Calculated properties

* Sr2Sn(001) surface (space group Pnma), 5.0 Å slab: HSEsol calculated energy gap 0.21 eV
* RbLiGeF6 (space group P312), (11-20) surface, 10.4 Å film: PBEsol+D3 calculated energy gap 3.39 eV
* CsLiCuAgBr4 (space group C2): DFT-HSE06 calculated energy gap 3.63 eV
* CrWN2 (space group R3m), (11-20) surface, 7.1 Å film: DFT-r2SCAN (remark: not the ground state) calculated energy gap 0.00 eV
* Ti3GaC(100) surface (space group P4/mbm), 11.6 Å slab: DFT-r2SCAN calculated energy gap 0.00 eV
* K2MgH4 (space group I4/mmm), (001) surface, 20.1 Å film: DFT-HSE06 calculated energy gap 3.57 eV
* SnSi3CGe3(010) surface (space group Amm2), 16.5 Å slab: DFT-HSE06 calculated energy gap 0.00 eV
* Ag3Cu2Al3 (space group P3m1): DFT-HSE06 calculated energy gap 0.00 eV
* Sc2SbSe(001) surface (space group Pmmn), 20.7 Å slab: DFT-PBEsol calculated energy gap 0.00 eV
* TiW3 (space group Fm-3m), (110) surface, 6.7 Å film: DFT-HSE06 calculated energy gap 0.00 eV
* MnP-type NiSi (space group Pnma), (001) surface, 8.3 Å film: DFT-HSE06 calculated energy gap 0.00 eV; vs measured: bulk NiSi (Pnma): band gap 0 eV (a metal, no gap)
* BaSrPtGe(11-20) surface (space group R3m), 8.8 Å slab: HSE12s calculated energy gap 0.00 eV